Simulation summary

Formula; Space group; Case; Functional; Mean atomic volume [Å^3/atom]; measured
TiV3O8; P2/m; pressurized to 5 GPa; PET-OMat-S (machine-learned potential); 10.2; -
Pd; -; -; DFT (LDA); 14.2; volume = 14.71 Å³/atom (diffraction)
B1 SiC; -; -; PET-OMAD-S (machine-learned potential); 8.2; SiC (R3m): volume = 10.33 Å³/atom (diffraction)
Mo4SSe3Te4; Pm; -; rev-vdW-DF2; 22.7; -
CuBiSCl2; Cmcm; -; MACE-MPA-0+D3(BJ) (machine-learned potential); 21.5; volume = 21.81 Å³/atom (diffraction)
In2GaTe2Se; Immm; -1.5% uniaxial strain along [010]; DFT (PBEsol); 26.0; -
BiSbSeTe2; Cm; under biaxial strain of -1.5% in the (001) plane; PET-OMat-S+D3(BJ) (machine-learned potential); 30.9; -
alpha-Ti; P63/mmc; -; DFT (PBE); 17.3; volume = 17.66 Å³/atom (diffraction)
HfO2; P42/nmc; -; DFT (PBEsol); 10.7; HfO2 (P21/c): volume = 11.53 Å³/atom (diffraction)
Ag2PdSn; Pm; under biaxial strain of -2% in the (001) plane; SevenNet-l3i5 (machine-learned potential); 18.1; -
alpha-NaVO3; -; -; DFT (PBEsol); 14.1; NaVO3 (Cc): volume = 13.74 Å³/atom (diffraction)
Bi; Im-3m; -; SevenNet-0 (machine-learned potential); 31.8; Bi (R-3m): volume = 35.38 Å³/atom (diffraction)
NbW2SiGe5; Cm; -; DFT (PBE); 15.6; -
SnSi2Ge3; P3m1; -0.5% uniaxial strain along [0001]; DFT (r2SCAN); 23.6; -
Sr2HfTiO6; Pmm2; [010] axis strained uniaxially by -1%; DFT (PBEsol); 12.9; -
Pb2ZrTiO6; P4mm; [110] axis strained uniaxially by +0.5%; DFT (PBE); 14.2; -